DFT results

Crystal  Space group  Case  Method  Remark  Volume [Å³ per atom]  observed
MnHfBa₂O₆  No. 123  -  DFT (PBE)  not the ground state  13.5  -
Pt₄TiZr₃Si₄  No. 6  -1% biaxial strain in the (001) plane  DFT (PBEsol)  -  15.5  -
Sn₂Mg₂STe₃  No. 47  -  DFT (PBE)  -  28.5  -
GaNdO₃  No. 221  -  DFT (PBE)  -  11.7  GaNdO3 (Pnma): volume = 11.44 Å³/atom (diffraction)
Cu3AsS4  P-43m  -  DFT (PBE)  -  23.8  Cu3AsS4 (Pmn21): volume = 18.37 Å³/atom (diffraction)
NaLaTi2O6  I-42m  -1.5% uniaxial strain along [001]  DFT (PBEsol)  -  11.3  -
TiMoN₂  No. 123  -  DFT (r2SCAN)  -  9.8  -
AuGaTe2  P3m1  +1% biaxial strain in the (0001) plane  DFT (LDA)  -  29.8  -
alpha-AlLiO₂  No. 166  +0.8% uniaxial strain along [1-100]  CHGNet 0.3.0+D3(BJ) (machine-learned potential)  -  8.1  unstrained AlLiO2 (P41212): volume = 10.43 Å³/atom (345 K, diffraction)
La2Ni5Cu5  Amm2  -1.5% biaxial strain in the (001) plane  DFT (PBE)  -  14.8  -
PdZrSi₂  No. 31  -  DFT (PBEsol)  -  15.4  -
HfVO4  Pmc21  -  DFT (LDA)  -  16.8  -
kieserite-type H₂CoSeO₅  -  -  DFT (PBE)  -  11.2  -
Cu₆CrZr  No. 25  -  DFT (PBE)  -  13.7  -
NiCo₂RuSi₈  No. 12  -  DFT (PBEsol)  -  13.2  -
HgInAlTe4  I-4  +2.4% uniaxial strain along [110]  DFT (PBEsol)  -  33.1  -